First-principles data

compound, symmetry, system, expt., method, remark, result
antifluorite lithium telluride, "Fm-3m, cubic", -, volume = 22.93 Å³/atom (diffraction), rev-vdW-DF2, -, volume 23 Å³/atom
Cs2SrMnI2Br4, "I4/mmm, tetragonal", -, -, r²SCAN, -, largest spin moment on one atom 4.601 μB
Ti2V3Pd, "R-3m, rhombohedral", -, -, PBEsol, -, density of states within about 0.2 eV of the Fermi level 0.874 states/eV per atom; shear modulus (Hill average) 75.48 GPa; Young's modulus (Hill average) 198.3 GPa; elastic constant C11 262.9 GPa; elastic constant C12 126.6 GPa; elastic constant C13 125.0 GPa
Hf3Se4Te2, "P-3m1, trigonal", -, -, r²SCAN+rVV10, -, volume 27 Å³/atom
Y3PdAl3Ge2, "P-62m, hexagonal", -, -, MACE-MPA-0 (machine-learned potential), -, lowest optical phonon at the zone centre (negative if imaginary) 90.21 cm⁻¹
PtMn, P4/mmm, "+1.6% uniaxial strain along [001], other dimensions held", "unstrained PtMn (P4/mmm): ordered moment = 4.3 μB (for Mn, neutron diffraction)", r²SCAN+rVV10, "doubtful: the run may have ended in a false, metastable or unconverged electronic or spin state", density of states within about 0.4 eV of the Fermi level 0.349 states/eV per atom; largest spin moment on one atom 4.027 μB
Ti2SiSn, "I-4m2, tetragonal", keeping the Ti2AlSn lattice, -, r²SCAN, -, mean distance to the nearest neighbour 2.804 Å; mean distance from the Si site to its 12 nearest neighbours 2.932 Å
TiGeO4, "P21/c, monoclinic", -, -, r²SCAN, -, energy relative to the I-4m2 structure -13.33 meV/atom
Ga2AlP2Sb, "P3m1, trigonal", under 6 GPa, -, r²SCAN, -, volume 21 Å³/atom
TaAlPt3, "Cmcm, orthorhombic", keeping the TaAlRu3 lattice, -, HSE06, -, density of states within about 0.2 eV of the Fermi level 0.312 states/eV per atom
Nb3B2, "P4/mbm, tetragonal", -, -, HSE06, -, density of states within about 0.2 eV of the Fermi level 0.218 states/eV per atom
zinc pyroarsenate (Zn2As2O7), "C2/m, monoclinic", under 15 GPa, "Zn2As2O7 (C2/c) at ambient pressure: volume = 12.13 Å³/atom (240 K, diffraction)", mBEEF, -, volume 11 Å³/atom
MoCo5, "Cmmm, orthorhombic", -, -, PBEsol, -, net magnetic moment 0.7 μB/atom
Ge5SSe2Te2, R3m, -, -, PBE0, -, computed band gap 0.8 eV
lead(IV) sulfide (PbS2), "Pa-3, cubic", -, -, PBEsol, doubtful, mean lattice thermal conductivity at 300 K 0.642 W/(m K); mean lattice thermal conductivity at 300 K with a single isotope of each element 0.642 W/(m K)
NiPdZn2As2, "P-4m2, tetragonal", uniaxial strain ε = +0.75% along [100], -, PBEsol+DMFT, -, largest lasting moment of a d shell in the paramagnet 0.038 μB; largest instantaneous moment of a d shell 0.952 μB; mass enhancement of the quasiparticles 1.103
WC-type molybdenum phosphide, -, -1% isotropic strain within the (11-20) plane, -, r²SCAN, -, lowest optical phonon at the zone centre (negative if imaginary) 408.7 cm⁻¹; electron-phonon coupling constant λ 0.276; electrons' mean free path at 300 K 10.91 nm
HfTi2AlB, "P4/mmm, tetragonal", -, -, r²SCAN, -, lowest optical phonon at the zone centre (negative if imaginary) 163.9 cm⁻¹
chalcopyrite magnesium silicon nitride, "I-42d, tetragonal", -, -, G0W0+BSE, -, refractive index at 589 nm with excitons 2.140
H2AlI5, P1, -, -, HSEsol, -, computed smallest direct gap 4.605 eV
AlBN2, Pm, -, -, rev-vdW-DF2, -, volume 10 Å³/atom
BeCdSn2SbAs3, "Cm, monoclinic", -, -, HSE06, doubtful: it includes the strain energy of another functional's geometry, formation energy -0.2 eV/atom
PbMoF6, "R-3m, rhombohedral", keeping the BaMoF6 lattice, -, HSE06, -, largest spin moment on one atom 1.308 μB
IGZO (InGaZnO4), "R3m, rhombohedral", +3% shear deformation between [0001] and [11-20], "InGaZnO4 (amorphous): electron mobility = 19 cm²/(V s) (Hall mobility, high-quality film, annealed at 400 C)", PBEsol on HSE06 bands + spin-orbit coupling, -, electron mobility at 300 K (mean over directions) 325.9 cm²/(V s)